Computed values

Task: estimate the r²SCAN result for Cs₂Ag₂TiS₄ (P4₂/mcm).
Answer: calculated Eg 1.82 eV
When it is measured, the band gap is 2.44 eV (optical absorption).